Computed values

| formula | space group | system | theory | remark | result | experiment |
|---|---|---|---|---|---|---|
| C14 Laves phase HfMn2 | - | - | MS2 | - | volume per atom 14 Å³/atom | volume = 14.79 Å³/atom (diffraction) |
| Cr3Ir | Pm-3n | - | revPBE | in its own antiferromagnetic order | net magnetization 0.0 μB/atom | - |
| γ-Ni31Si12 | - | - | vdW-DF3-opt2 | - | volume per atom 11 Å³/atom | volume = 11.01 Å³/atom (diffraction) |
| tetragonal KO2 | No. 139 | - | HSEsol | - | calculated direct band gap 2.50 eV | - |
| SmCrO3 | No. 62 | - | RPBE | - | unit-cell edge length a 5.633 Å; cell length b 7.751 Å; lattice parameter c 5.411 Å | a = 3.86 Å (perovskite, pseudocubic cell, on the paper's own axes) |
| Na3As-type Na3Sb | - | - | vdW-DF3-opt2 | - | calculated Eg 0.4 eV | band gap = 1.1 eV (hexagonal, n-type photocathode) |
| beta-MnS | - | - | HSE06 | - | heat of formation -1.2 eV per atom | formation enthalpy = -47.6 kcal/mol, or -1.03 eV/atom (β, sphalerite, 298 K) |
| spinel CuRh2S4 | Fd-3m | - | optB86b-vdW | - | unit-cell edge length a 9.810 Å | a = 9.72 Å (spinel) |
| YAg | No. 221 | - | HSEsol | - | heat of formation -0.3 eV per atom | formation enthalpy = -53.6 kJ/mol |
| rock-salt YN | Fm-3m | on the r2SCAN structure | G0W0 from r²SCAN | - | calculated Eg 1.1 eV | band gap = 1.5 eV |
| SrCd2Sb2 | P-3m1 | - | PBE+D3 | - | unit-cell edge length a 4.716 Å; lattice parameter c 7.731 Å | a = 4.709, c = 7.822 Å (diffraction) |
| cubic CdF2 | - | - | PBE0 | - | θD 317 K | Debye temperature = 322.7 K (fluorite, 295 K, from elastic constants, Hill average of single-crystal constants, ultrasonic pulse) |